With r²SCAN, we obtain for Ti2Cu3Al (space group P6_3/mmc, hexagonal) a density of 6.24 g/cm³, an energy above competing phases of -3 meV/atom, a cohesive energy of 4.38 eV/atom and a states at Fermi level of 0.56 per eV per atom.
With GGA-PBE, we obtain for Ti2VSi6 (space group C222, orthorhombic) a volume of 13.7 Å³ per atom.
Calculations on GdHfTeI5 (space group P1, triclinic) with r²SCAN yield a formation energy of -1.27 eV per atom.
Calculations on L21 Co2TiAl with r²SCAN yield a formation energy of -0.60 eV per atom. In experiments on Co2TiAl (Fm-3m), the formation enthalpy is -220 kJ/mol (powder, 298 K, high-temperature direct synthesis calorimetry).
Calculations on MgPdF6 (space group R-3, rhombohedral) with r²SCAN yield a density of 4.24 g/cm³, an energy above competing phases of -69 meV/atom and a cohesive energy of 3.74 eV/atom. As measured, it has a density of 4.21 g/cm³ (LiSbF6 type, X-ray).
With r2SCAN+rVV10, we obtain for HgPt(CN)2 (space group Amm2) a density of 5.75 g/cm³, an energy above competing phases of 335 meV/atom and a cohesive energy of 5.02 eV/atom.
With GGA-PBE, we obtain for Ca2GaTaO6 (space group P2_1/c, monoclinic) a net magnetic moment of 0.00 μB per atom.
With r2SCAN+U, we obtain for KNiFeF6 (space group Pmmm) a density of 3.61 g/cm³ and an energy above competing phases of 29 meV/atom.
With GGA-PBE, we obtain for NbB6 (space group Pm-3m) (no spin) a density of 3.96 g/cm³, a cohesive energy of 5.94 eV/atom and a states at Fermi level of 0.83 per eV per atom.
With r2SCAN+rVV10, we obtain for K2PtBi2 (space group Cmcm, orthorhombic) a density of 6.94 g/cm³ and a cohesive energy of 3.03 eV/atom.
With r²SCAN, we obtain for KAgFeTe2 (space group I-4m2) a density of 5.18 g/cm³, an energy above competing phases of 75 meV/atom and a cohesive energy of 3.03 eV/atom.
Calculations on Ba2(BF4)F3 (space group I-4m2, tetragonal) with GGA-PBEsol yield a density of 4.25 g/cm³.
With GGA-PBE, we obtain for KSiF5 (space group P6_3/mmc, hexagonal) a net magnetic moment of 0.00 μB per atom.
With r²SCAN, we obtain for Y2Hf2O7 (space group Amm2) a volume of 12.6 Å³ per atom.
Calculations on Sr3V2Re2O12 (space group P4mm, tetragonal) with r2SCAN+U yield a net magnetic moment of 0.00 μB per atom.
Calculations on RbMoO(PO4)Cl (space group P4/nmm) with r²SCAN yield a formation energy of -2.24 eV per atom.